Computed values

Within r2SCAN+U, SrFe2(P2O7)2 (space group P-1, #2) is found to have a volume of 12.3 Å³/atom. Experimentally, it has a volume of 12.15 Å³/atom (298 K, diffraction).
Within r2SCAN+rVV10 with HSE06 band edges, a Sb-on-Al antisite defect (SbAl) in Al2BiSb (space group I-42d, #122) (growth conditions giving the lowest defect formation energy) is found to have a formation energy with Fermi level at valence band top (charge +2) of 1.00 eV, a formation energy with Fermi level at valence band top (charge +1) of 1.38 eV, a formation energy with Fermi level at valence band top (charge 0) of 2.10 eV, a formation energy with Fermi level at valence band top (charge -1) of 3.31 eV, a formation energy with Fermi level at valence band top (charge -2) of 4.61 eV and a formation energy with Fermi level at valence band top (charge -3) of 6.38 eV.
Within r2SCAN with HSE06 band edges, interstitial O (O(i)) in Ba2AlNbO6 (space group Fm-3m, #225) (growth conditions giving the lowest defect formation energy) is found to have a formation energy with Fermi level at valence band top (charge +2) of 2.17 eV, a formation energy with Fermi level at valence band top (charge +1) of 2.44 eV, a formation energy with Fermi level at valence band top (charge 0) of 3.38 eV, a formation energy with Fermi level at valence band top (charge -1) of 6.91 eV and a formation energy with Fermi level at valence band top (charge -2) of 10.46 eV.
Within r2SCAN, Ti2S (space group Pnnm, #58) is found to have a formation energy of -1.21 eV/atom.
Within r2SCAN with HSE06 band edges, interstitial H (H(i)) in wurtz-stannite AgCd2GaS4 is found to have a transition level above valence band (+1/-1) of 2.02 eV and a transition level below conduction band (+1/-1) of 0.20 eV.
An Al–P defect pair (AlSi–PSi) in hafnon (HfSiO4) was studied in HSE06 (remark: Al_Si–P_Si(-4) has rearranged away from the named sites; some electrons of Al_Si–P_Si(-4) may be the host's own; shallow levels aren't counted), where its lowest stable charge equals -4 e.
The (310) surface of Ca5TeSe4 (space group I4/m) (ending in Ca over Ca3TeSe4, from the bulk band edges) was studied in r2SCAN+rVV10, where its electron affinity equals 2.62 eV.
Within r2SCAN+rVV10, a chemically disordered alloy of Mn0.367Ga0.633Sb (space group F-43m, #216) is found to have a mean nearest neighbour distances (Ga–Sb) of 2.65 Å and a mean nearest neighbour distances (Mn–Sb) of 2.67 Å.
A chemically disordered alloy of Rh0.5Co1.5MnGe (space group Fm-3m, #225) was studied in r2SCAN, where its volume equals 12.1 Å³/atom.
A N-on-S substitution (NS) in pyrite-type CdS2 (space group Pa-3, #205) was studied in r2SCAN with HSE06 band edges (remark: further charges may be stable), where its transition level above valence band (+1/-1) equals 0.09 eV and its transition level below conduction band (+1/-1) equals 2.11 eV.
A vacancy on the Ir sublattice (VIr) in ternary skutterudite Ge3Ir2S3 (18f site at (0.0, 0.5, 0.75)) was studied in r2SCAN with HSE06 band edges (remark: further charges may be stable), where its zero phonon line (hole capture at charge -2) equals 0.85 eV, its relaxation energy (hole capture at charge -2) equals 0.20 eV, its mean phonon energy (hole capture at charge -2) equals 21 meV, its lower bound on the Huang Rhys factor (hole capture at charge -2) equals 9.5, its classical barrier to nonradiative capture (hole capture at charge -2) equals 0.52 eV and its emission peak if radiative (hole capture at charge -2) equals 0.65 eV.
The (0001) surface of YNi2Al3 (space group P6/mmm) (ending in Y2Al6 over YNi6Al3) was studied in r2SCAN, where its work function equals 4.23 eV.
The (010) surface plane of ε-Cu3Sb (CuSb-terminated, with 2 Cu beneath and, on the other side, terminated by 2 Cu, with CuSb beneath) was studied in r2SCAN, where its mean surface energy equals 0.43 J/m² and its mean tensile surface stress averaged over directions equals 3.2 N/m.
Within r2SCAN with HSE06 band edges, La on Ca's site in CaPdP2O7 (space group Imma) (in the growth that favours it most) (remark: further charges may be stable) is found to have a formation energy with Fermi level at valence band top (charge +1) of -0.20 eV.
Within DD-RSH-CAM, In on Cd's site in AgCd2InS4 (space group I-42m) is found to have a transition level above valence band (+1/0) of 2.27 eV and a transition level below conduction band (+1/0) of 0.03 eV.
Within r2SCAN, the (20-1) surface plane of β-Ga2O3 (terminated by half a plane of Ga, with 2 O beneath, from the bulk band edges) is found to have an electron affinity of 4.60 eV. When Ga2O3 (C2/m) is measured, the electron affinity is 4 eV.
Interstitial F in AcScF6 (space group R-3) (in the growth that favours it most) was studied in r2SCAN with HSE06 band edges, where its formation energy with Fermi level at valence band top (charge +1) equals 0.18 eV, its formation energy with Fermi level at valence band top (charge 0) equals 1.37 eV and its formation energy with Fermi level at valence band top (charge -1) equals 3.71 eV.
Within r2SCAN with HSE06 band edges, N on O's site in Sm2CoScO6 (space group P21/c) (site 4e at 0.14 0.21 0.45) is found to have a unpaired electrons (charge +1) of 2, a unpaired electrons (charge 0) of 1 and a unpaired electrons (charge -1) of 0.00.
A Zn-on-Si substitution (ZnSi) in beta-Si3N4 (space group P6_3/m, #176) was studied in r2SCAN with HSE06 band edges (remark: further charges may be stable), where its zero phonon line (electron capture at charge -1) equals 4.04 eV, its relaxation energy (electron capture at charge -1) equals 0.75 eV, its mean phonon energy (electron capture at charge -1) equals 95 meV, its lower bound on the Huang Rhys factor (electron capture at charge -1) equals 7.9, its classical barrier to nonradiative capture (electron capture at charge -1) equals 3.61 eV and its emission peak if radiative (electron capture at charge -1) equals 3.29 eV.
The (001) surface plane of Ba6Ag2N (space group P2_1/c, #14) (terminated by 2 Ba, with N, 2 Ba, Ba, 2 Ag, Ba and 2 Ba beneath and, on the other side, Ba-terminated, with 2 Ag beneath) was studied in r2SCAN, where its mean surface energy equals 0.38 J/m² and its mean tensile surface stress averaged over directions equals 0.2 N/m.
Within r2SCAN with HSE06 band edges, a N-on-O substitution (NO) in delafossite CuGaO2 is found to have a transition level above valence band (0/-1) of 0.19 eV and a transition level below conduction band (0/-1) of 2.26 eV.
The (10-10) surface plane of YAl2Ge2 (space group P-3m1, #164) (terminated by half a plane of Y, with AlGe beneath) was studied in r2SCAN, where its tensile surface stress averaged over directions equals 1.0 N/m.
An Al-on-Ti substitution (AlTi) in ordered SrZr0.75Ti0.25O3 (space group P-1, #2) was studied in HSE06, where its transition level above valence band (+1/-1) equals 0.93 eV and its transition level below conduction band (+1/-1) equals 3.31 eV.
A neutral vacancy on the Ti sublattice (VTi) in Ti3C2N (space group Immm, #71) (under Ti-rich conditions, 4i site with fractional coordinates 0, 0, 0.33) was studied in r2SCAN, where its unrelaxed formation energy equals 7.36 eV and its change of net moment equals 0.0 μB.